First-principles data

We ran r²SCAN on Sr$_5$NbN$_5$ (space group Pbcm, No. 57) (remark: without LO-TO splitting) and found that its top zone-centre optical mode is 774 1/cm.
We ran r2SCAN with spin–orbit coupling on holes in BaAg2SiTe2Se2 (space group C2) (remark: The undoped crystal's own electrons and holes change the coefficient by 10 μV/K or more up to 10¹⁸ per cm³ at 600 K and up to 10¹⁹ at 900 K, and the second set's often at heavier doping and lower temperature too. Those values hang on the gap, and on giving electrons and holes the same relaxation time. r2SCAN usually makes a gap too narrow. HSE06 gives these bands a gap of 0.93 eV) and found that its max. power factor/τ (T = 300 K) is 2.7 ×10¹⁰ W/(m K² s), its max. power factor/τ (T = 600 K) is 7.3 ×10¹⁰ W/(m K² s) and its max. power factor/τ (T = 900 K) is 13 ×10¹⁰ W/(m K² s).
Experimentally, FeSe2 (Pnnm) has a thermal conductivity of 7.96 W/(m K) (polycrystal, 99.7% dense, 300 K, less the electrons' part, laser flash). We ran r²SCAN on orthorhombic iron diselenide (at 300 K) and found that its κ$_{ph}$ ∥ a is 28 W/m·K, its LTC along the b-axis is 25 W/m·K and its lattice thermal conductivity along [001] is 30 W/m·K.
We ran r²SCAN on CuZnRhF$_6$ (space group P4$_2$nm, No. 102) (at 300 K) and found that its median phonon MFP for thermal transport is 14 nm, its median velocity of the phonons responsible for heat conduction is 2.2 km s⁻¹ and its median phonon scattering time for heat-carrying modes is 5.0 ps.
We ran r2SCAN+rVV10 on Sr$_5$CaS$_6$ (space group C2/m, No. 12) and found that its one-dimensional r.m.s. amplitude of vibration of strontium atoms at 0 K is 0.042 Å, its one-dimensional r.m.s. amplitude of vibration of calcium atoms at 0 K is 0.052 Å and its one-dimensional r.m.s. amplitude of vibration of sulfur atoms at 0 K is 0.053 Å.
We ran r²SCAN on ZnTa2O6 (space group Imm2) (remark: without LO-TO splitting) and found that its top zone-centre optical mode is 936 1/cm.
We ran r2SCAN with spin–orbit coupling on hole transport in Mg$_2$CdZnSe$_4$ (space group I$\bar{4}$2m, No. 121) and found that its max. power factor/τ (T = 300 K) is 8.7 ×10¹⁰ W/(m K² s), its max. power factor/τ (T = 600 K) is 29 ×10¹⁰ W/(m K² s) and its max. power factor/τ (T = 900 K) is 50 ×10¹⁰ W/(m K² s).
As measured, CaSO4 (anhydrite, Cmcm) has a static permittivity of 6.5 (at MHz frequencies). We ran r²SCAN on CaSO4 (space group P6422) and found that its low-frequency dielectric constant is 6.